First-principles data

[HISS] CsNaSe (P4/nmm): theoretical band gap E_g = 3.40 eV
[PBEsol] B3 N5 Sc2 (Imm2): theoretical band gap E_g = 0.00 eV
[GAM] Al1 Hf4 N4 (I4/m), external pressure of 16 GPa: theoretical band gap E_g = 0.00 eV
[HSE12s] Cu1 Pt1 V1 W1 (Pmmm): theoretical band gap E_g = 0.00 eV
[HSE06] Ca1 Ge1 Pt1 Si2 (I4mm): theoretical band gap E_g = 0.00 eV
[BLYP] chalcopyrite ZnSnN2, (001)-plane biaxial strain: -1%: theoretical band gap E_g = 0.22 eV
[PBEsol0] B3 ZnO, ε_[001] = -1.2%, uniaxial: theoretical band gap E_g = 3.04 eV; vs measured: unstrained ZnO (zinc blende, F-43m): band gap 3.27 eV
[TM] Zr3SSe5 (P3m1), on the lattice of Sn3SSe5: theoretical band gap E_g = 0.56 eV
[TM] ordered Ba0.5Sr0.5Zn2 (Imm2): theoretical band gap E_g = 0.00 eV
[PBEsol] N1 P3 Pt2 (P21), ε_[010] = -3%, uniaxial: theoretical band gap E_g = 0.28 eV
[DD-PBE0] ordered Ga0.4In0.4Al0.2N (R-3m), cell parameters taken from Sc2In2AlN5: theoretical band gap E_g = 1.48 eV
[GW (G0W0@PBEsol)] Sc2O2S (P-3m1), -4.5% uniaxial strain along [0001]: theoretical band gap E_g = 4.19 eV
[vdW-DF2] ZnLa3O (Pm-3m), on the lattice of MgLa3O: theoretical band gap E_g = 0.00 eV
[rVV10] Ge5 P6 Si1 (Cm): theoretical band gap E_g = 0.00 eV
[r2SCAN] ordered Ge0.625Si0.375 (Pm): theoretical band gap E_g = 0.47 eV
[HSE12] La1 Sc1 Si2 (Amm2): theoretical band gap E_g = 0.00 eV
[HISS] Au3 C6 Li1 Na2 (R32): theoretical band gap E_g = 3.11 eV
[RS-DDH] Ag1 S2 Sc1 (P-421m): theoretical band gap E_g = 1.51 eV
[HSE06] Cd1 S4 Se2 Zn5 (P3m1), external pressure of 0.5 GPa: theoretical band gap E_g = 2.53 eV
[HSE06] Ag1 Al3 As2 Se2 (P-4m2): theoretical band gap E_g = 2.09 eV
[PBEsol0] Cs1 Rh1 Te2 (R-3m): theoretical band gap E_g = 1.77 eV
[HSE12s] Ru1 S2 (P42/mnm): theoretical band gap E_g = 0.00 eV; vs measured: Ru1 S2 (Pa-3): band gap 1.22 eV (single crystal, optical absorption)
[RS-DDH] ordered Ge0.5Si2.5N4 (F-43m), ε_[111] = +0.8%, uniaxial: theoretical band gap E_g = 5.09 eV
[r2SCAN] InGa6Sb7 (I-4m2): theoretical band gap E_g = 0.28 eV